Formula; Symmetry; System; Functional; Remark; Result; measured
AgCuSb; F-43m; -4.5% biaxial strain in the (001) plane, other dimensions held; PBEsol; -; "density of states N(E) averaged over approximately E_F ± 0.2 eV 0.299 states/eV per atom; average Fermi velocity 10.74 10⁵ m/s; strain energy 56.24 meV atom⁻¹; average in-plane stress (σ_xx + σ_yy)/2 (tensile > 0) -12.11 GPa"; -
trigonal Cs2KBr3; P-3m1, no. 164; -; PET-MAD-S 1.6 (machine-learned potential); -; formation enthalpy -2.1 eV atom⁻¹; -
tetragonal Ti4RhAu3; I4/mmm, no. 139; -; HSE12; without LO-TO splitting; highest Γ-point phonon frequency 287 cm^-1; -
tetragonal NbRh; P4/mmm, no. 123; under biaxial strain of -0.8% in the (100) plane; r2SCAN; -; cell volume per atom 15 A^3/atom; unstrained NbRh (P4/mmm): volume = 15.38 Å³/atom (diffraction)
monoclinic Mg2Nb2Se7; C2/m, no. 12; -; HISS+SOC; -; "theoretical minimum direct energy gap 1.183 eV; direction-averaged hole mass m_h (harmonic mean) 0.478 mₑ"; -
orthorhombic PdInSb; Fmmm, no. 69; in the AgInSb lattice; LDA; -; density of states N(E) averaged over approximately E_F ± 0.2 eV 0.443 states/eV per atom; -
monoclinic ordered W0.625Mo0.375; Pm, no. 6; -; SG4; -; density of states N(E) averaged over approximately E_F ± 0.2 eV 0.449 states/eV per atom; -
W2Si; I4/mcm; -; PBEsol; -; formation enthalpy -0.2 eV atom⁻¹; -
rhombohedral Sr3CuAg2As3; R32, no. 155; at a pressure of 2 GPa; r2SCAN; -; cell volume per atom 24 A^3/atom; -
trigonal Ca2TeCl2; P-3m1, no. 164; -; LDA; -; formation enthalpy -2.4 eV atom⁻¹; -
antiperovskite Sc3InN; -; uniaxial [110] strain of -3.6%; PBEsol; -; "density of states N(E) averaged over approximately E_F ± 0.2 eV 0.448 states/eV per atom; strain energy 15.89 meV atom⁻¹; uniaxial stress (tension positive) -8.475 GPa"; -
RbIrTe2; P63/mmc; -; PBEsol; -; "direction-averaged hole mass m_h (harmonic mean) 0.730 mₑ; shear modulus (VRH average) 25.08 GPa; Young's modulus (Voigt–Reuss–Hill average) 64.10 GPa; elastic constant C11 109.6 GPa; elastic constant C12 43.08 GPa"; -